Calculated properties

Compound; Symmetry; Case; Functional; Remark; Result; lab value
BiGeSbSe4; -; substitutional arsenic impurity at the selenium site (next to 3 Bi and 3 Sb) in a sheet, substituted fraction x = 1/16; DFT (PBEsol); doubtful; vacuum work function 5.48 eV; -
Cl6CsNi2Rb; P-6m2; neutral fluorine interstitial, 30-atom cell, chemical potentials of the pure elements; r2SCAN+rVV10; doubtful: it includes the strain energy of another functional's geometry; defect formation energy -0.42 eV; -
MnPdTe2(10-10) slab; P-3m1; film thickness 10.7 Å; CHGNet 0.3.0 (machine-learned potential); -; γ_surf 0.13 J/m2; -
K2LiAs; Cmcm; -; PET-OMat-S (machine-learned potential); -; V/N 31.1 Å3/atom; -
IrZr2(101) slab; I4/mcm; film thickness 4.3 Å; optB88-vdW; -; electronic density of states near the Fermi level (within about 0.2 eV) 1.234 states/eV per atom; -
CSi3; P2/m; -; DFT (PBE); -; electronic density of states near the Fermi level (within about 0.4 eV) 0.164 states/eV per atom; -
Au2GeNa2Pb; Cm; neutral vacant sodium site (site 2 of 2), 24-atom supercell; DFT (PBE); -; "mean outward displacement of first-shell atoms from the defect site -0.024 Å; maximum atomic displacement in the host lattice 0.150 Å"; -
P2SiZn(11-20) slab; P3m1; film thickness 3.7 Å; DFT (PBE); doubtful: it includes the strain energy of another functional's geometry; γ_surf 0.39 J/m2; -
Ge2HfO8Zr; I-4; -; PBE0@PBE; -; "theoretical largest gap near E_F 6.649 eV; theoretical occupied-unoccupied gap 6.649 eV"; -
wurtzite InP(10-10) slab; P63mc; film thickness 10.8 Å; DFT (PBEsol); -; theoretical minimum direct band gap 1.029 eV; InP (P63mc): band gap 1.42 eV (nanostructure, 300 K, photoluminescence)
AlB3N2P2; Cm; -; HSE06@PBE; -; theoretical energy gap 1.70 eV; -
CdO; Fm-3m; -; revTPSS; -; V/N 13.2 Å3/atom; volume 12.94 Å³/atom (diffraction)
CN2Zr3(10-10) slab; P-3m1; film thickness 8.5 Å; DFT (PBEsol); -; electronic density of states near the Fermi level (within about 0.2 eV) 0.334 states/eV per atom; -
Si2Sn; P3m1; -; PET-OMat-S (machine-learned potential); -; V/N 25.2 Å3/atom; -
Mo3Te8W; Pmm2; neutral molybdenum self-interstitial, 24-atom supercell; rev-vdW-DF2; -; maximum atomic displacement in the host lattice 1.902 Å; -
monoclinic O2Zr(010) slab; -; film thickness 5.2 Å; DFT-LDA; -; "nearest-neighbor distance averaged over all atoms 1.965 Å; slab thickness between the outermost nuclei 4.142 Å; shortest interatomic contact 1.915 Å"; -